Calculated properties

Task: estimate the DFT-PBEsol result for InAl2NAs2 (I-4m2) (+3% biaxial strain in the (001) plane).
Answer: atomic volume 19 A^3/atom

Q: What does DFT-r2SCAN give for Zr3C2N (No. 139)?
A: The atomic volume is 13 A^3/atom.

Q: What does DFT-r2SCAN give for rock salt AgCl (uniaxial strain ε = +1.6% along [111])?
A: The atomic volume is 21 A^3/atom.
In the lab, unstrained AgCl (Fm-3m) shows a volume of 21.33 Å³/atom (diffraction).

Task: estimate the SevenNet-0 (machine-learned potential) result for Ba2CdSb2 (No. 36).
Answer: atomic volume 40 A^3/atom

Q: What does DFT (LDA) give for Li2PbGeSe2S2 (Fmm2)?
A: The atomic volume is 21 A^3/atom.

Q: What does rev-vdW-DF2 give for Al5AgSe8 (No. 216)?
A: The atomic volume is 22 A^3/atom.

Q: What does SCAN+rVV10 give for Be3MgTe4 (No. 215)?
A: The atomic volume is 25 A^3/atom.

Task: estimate the SCAN+rVV10 result for TaReS3Se (No. 156).
Answer: atomic volume 19 A^3/atom

Task: estimate the DFT-HSE06 result for NdTaSbO (No. 129).
Answer: atomic volume 21 A^3/atom

Q: What does r2SCAN+SOC give for WTaGeSi3 (Amm2)?
A: The atomic volume is 14 A^3/atom.

Q: What does DFT-r2SCAN give for Sr2Zn4AlInSi2 (No. 5)?
A: The atomic volume is 20 A^3/atom.

Task: estimate the DFT-HSE06 result for Y2Ir3Ga (No. 166).
Answer: atomic volume 18 A^3/atom

Q: What does DFT-r2SCAN give for Mg2SeTe (No. 156) (P = 3 GPa)?
A: The atomic volume is 28 A^3/atom.

Task: estimate the DFT-r2SCAN result for Sr4Ag3AuBi4 (No. 8).
Answer: atomic volume 30 A^3/atom

Task: estimate the DFT-r2SCAN result for Cd2Ge2PSbAs2 (No. 5).
Answer: atomic volume 26 A^3/atom

Task: estimate the DFT-HSE06 result for AgLaO2 (No. 166).
Answer: atomic volume 19 A^3/atom

Task: estimate the MACE-MPA-0 (machine-learned potential) result for Nb2Pd (I4/mcm) (-0.8% biaxial strain in the (001) plane).
Answer: atomic volume 17 A^3/atom

Q: What does AM05 give for GeSi3 (No. 59)?
A: The atomic volume is 21 A^3/atom.

Q: What does SG4 give for Mg2La3Ga (No. 65)?
A: The atomic volume is 28 A^3/atom.

Q: What does DFT (LDA) give for Hf4IrAu (No. 123) (uniaxial strain ε = +2% along [001])?
A: The atomic volume is 19 A^3/atom.

Task: estimate the DFT-PBEsol result for wurtzite ZnTe (P63mc) (+1.5% uniaxial strain along [0001]).
Answer: atomic volume 28 A^3/atom
When unstrained ZnTe (P63mc) is measured, the volume is 27.59 Å³/atom (diffraction).

Task: estimate the DFT (LDA) result for MoN (P63/mmc).
Answer: atomic volume 10 A^3/atom
Measurements on MoN (P63mc) find a volume of 10.01 Å³/atom (diffraction).

Q: What does DFT-r2SCAN give for Sr3AsP (No. 59)?
A: The atomic volume is 32 A^3/atom.

Task: estimate the DFT (LDA) result for W2ZnSi3 (No. 99).
Answer: atomic volume 14 A^3/atom